Computed values

vanadium ruthenium silicide VRuSi in F4̄3m, #216 | WC | volume 15.2 Å³ per atom
octalithium plumbate in R3̄, #148 | SevenNet-0+D3(BJ) (machine-learned potential) | volume 9.0 Å³ per atom [experiment: volume = 9.24 Å³/atom (diffraction)]
sodium bismuth oxide NaBiO₂ in P4mm, #99, at a pressure of 5 GPa | DFT-PBE | volume 14.5 Å³ per atom [experiment: NaBiO2 (C2/c) at ambient pressure: volume = 15.60 Å³/atom (diffraction)]
In₃As₂Sb in P1, #1, +0.75% biaxial strain parallel to (010) | DFT-r2SCAN | volume 31.0 Å³ per atom
VHI in P6₃/mmc, #194, at a pressure of 8 GPa | DFT-PBE | volume 20.3 Å³ per atom
Zr-Ta-Mo compound ZrTa₂Mo in P2/m, #10, at a pressure of 10 GPa | DFT-PBE | volume 17.6 Å³ per atom
HgCd2S2Se in P3m1 | DFT-PBEsol | volume 26.2 Å³ per atom
manganese monoxide in R3̄m, #166, +1% strain applied along the [112̄0] axis | PET-OMat-S (machine-learned potential) | volume 11.5 Å³ per atom [experiment: unstrained MnO (Fm-3m): volume = 10.99 Å³/atom (diffraction)]
Au-In-Sn compound Au₄In₃Sn in Pmm2, #25, -1.5% biaxial strain parallel to (010) | DFT-PBE | volume 22.0 Å³ per atom
Ti₆VC₂N₅ in R3m, #160, +0.5% biaxial strain parallel to (0001) | DFT-PBEsol | volume 9.4 Å³ per atom
bismuth copper sulfide BiCu₃S₃ in R3̄, #148 | PET-OMAD-S+D3(BJ) (machine-learned potential) | volume 17.1 Å³ per atom [experiment: BiCu3S3 (P212121): volume = 19.26 Å³/atom (diffraction)]
ordered Sc₀.₅Ga₀.₅N in P4/mmm, #123, -2.4% strain applied along the [100] axis | DFT (LDA) | volume 10.1 Å³ per atom